* ordered Hf₀.₄Zr₀.₆C (R3̄m, No. 166): PET-OMAD-S (machine-learned potential) modulus of rigidity (Hill average) 149.3 GPa, VRH-averaged elastic modulus E 367.4 GPa, elastic stiffness c11 417.4 GPa, elastic stiffness c12 118.5 GPa, elastic stiffness c13 144.6 GPa, elastic stiffness c33 391.8 GPa
* GeSi₂ (I4̄m2, No. 119): GFN1-xTB (tight binding) modulus of rigidity (Hill average) 41.50 GPa, VRH-averaged elastic modulus E 106.2 GPa, elastic stiffness c11 141.3 GPa, elastic stiffness c12 39.25 GPa, elastic stiffness c13 59.87 GPa, elastic stiffness c33 120.3 GPa
* Cd3MnO4 (Pm-3m): MACE-MPA-0 (machine-learned potential) modulus of rigidity (Hill average) 46.25 GPa, VRH-averaged elastic modulus E 124.3 GPa, highest Γ-point phonon frequency of the simulation cell 453.2 cm^-1, Poisson's ratio (Voigt–Reuss–Hill average) 0.343, vL (polycrystal) 5.191 km/s, transverse elastic wave velocity in the polycrystal 2.535 km/s
* HfSc₂Fe (P4/mmm, No. 123): PET-OMat-S (machine-learned potential) modulus of rigidity (Hill average) 31.52 GPa, VRH-averaged elastic modulus E 83.79 GPa, elastic stiffness c11 149.9 GPa, elastic stiffness c12 54.41 GPa, elastic stiffness c13 55.78 GPa, elastic stiffness c33 110.8 GPa
* TiNbMo2 (P2/m): PET-OMAD-S (machine-learned potential) modulus of rigidity (Hill average) 49.15 GPa, VRH-averaged elastic modulus E 135.5 GPa, Poisson's ratio (Voigt–Reuss–Hill average) 0.378, vL (polycrystal) 5.361 km/s, transverse elastic wave velocity in the polycrystal 2.374 km/s, Debye temperature derived from elastic moduli 317.7 K
* Ba₃ZrPb₂O₉ (P3̄m1, No. 164), on the lattice of Ba3ZrTi2O9: DFT-r2SCAN modulus of rigidity (Hill average) 112.2 GPa, VRH-averaged elastic modulus E 293.8 GPa, elastic stiffness c11 398.7 GPa, elastic stiffness c12 174.5 GPa, elastic stiffness c13 196.9 GPa
* ordered In₀.₂₅Ga₀.₅Al₀.₂₅Sb (R3m, No. 160): DFT-PBEsol (remark: doubtful) modulus of rigidity (Hill average) 25.07 GPa, VRH-averaged elastic modulus E 64.29 GPa, elastic stiffness c11 84.25 GPa, elastic stiffness c12 35.15 GPa, elastic stiffness c13 26.93 GPa, elastic stiffness c33 96.69 GPa
* Ba₂LaNbO₆ (C2/m, No. 12): r²SCAN+rVV10 modulus of rigidity (Hill average) 42.68 GPa, VRH-averaged elastic modulus E 115.7 GPa, Poisson's ratio (Voigt–Reuss–Hill average) 0.355, vL (polycrystal) 5.516 km/s, transverse elastic wave velocity in the polycrystal 2.615 km/s
* Mg₆Zn₂GaN (P4/mmm, No. 123): PET-OMat-S (machine-learned potential) modulus of rigidity (Hill average) 15.60 GPa, VRH-averaged elastic modulus E 41.52 GPa, elastic stiffness c11 89.63 GPa, elastic stiffness c12 12.17 GPa, elastic stiffness c13 15.69 GPa, elastic stiffness c33 103.6 GPa
* rock-salt lithium chloride: MACE-MPA-0 (machine-learned potential) modulus of rigidity (Hill average) 21.76 GPa, VRH-averaged elastic modulus E 55.26 GPa, elastic stiffness c11 61.72 GPa, elastic stiffness c12 29.07 GPa, elastic stiffness c44 26.39 GPa, Poisson's ratio (Voigt–Reuss–Hill average) 0.270; vs lab value: shear modulus = 19.26 GPa (rock salt, 295 K, Hill average of single-crystal constants, ultrasonic pulse), Young's modulus = 47.97 GPa (NaCl structure, polycrystal, 298 K, Voigt-Reuss-Hill average of single-crystal constants, from single-crystal elastic constants), C11 = 49.4 GPa (single crystal, 300 K), C12 = 22.8 GPa (single crystal, 300 K), C44 = 24.6 GPa (single crystal, 300 K), Poisson's ratio = 0.244 (single crystal, 300 K)
* FeCoPdNi (Pmmm, No. 47): SevenNet-l3i5 (machine-learned potential) modulus of rigidity (Hill average) 67.26 GPa, VRH-averaged elastic modulus E 177.3 GPa
* Fe₂CoCu (Pmmm, No. 47): PET-OMat-S (machine-learned potential) modulus of rigidity (Hill average) 52.25 GPa, VRH-averaged elastic modulus E 140.0 GPa, Poisson's ratio (Voigt–Reuss–Hill average) 0.340, vL (polycrystal) 5.033 km/s, transverse elastic wave velocity in the polycrystal 2.479 km/s, Debye temperature derived from elastic moduli 367.8 K